DFT results

[G₀W₀@HSE06] Cs₂MgH₄ (space group Pnma), start: HSE06: smallest direct quasiparticle gap from G0W0 on top of HSE06 = 6.71 eV, minimum direct gap minus fundamental gap (G0W0 on HSE06) = 0.03 eV
[DFT (r2SCAN)] Rb3Pt2Au5 (space group Cmmm): formation energy per atom = -0.26 eV per atom
[DFT (r2SCAN)] ScSbO₄ (space group I4₁/a): mean atomic volume = 11.2 Å³/atom
[r2SCAN+rVV10] Tl₂Hg₃S₄ (space group Ibam): calculated band gap Eg = 0.95 eV; vs lab value: Tl2Hg3S4 (C2/c): optical gap = 2.05 eV (at an unstated temperature)